Simulation summary

* L12 ThRh3: RPBE lattice constant a 4.154 Å; vs experimental value: a = 4.148 Å (L1_2)
* CrB-type nickel monoboride: PBE volume 8.1 Å³/atom; vs experimental value: volume 8.02 Å³/atom (diffraction)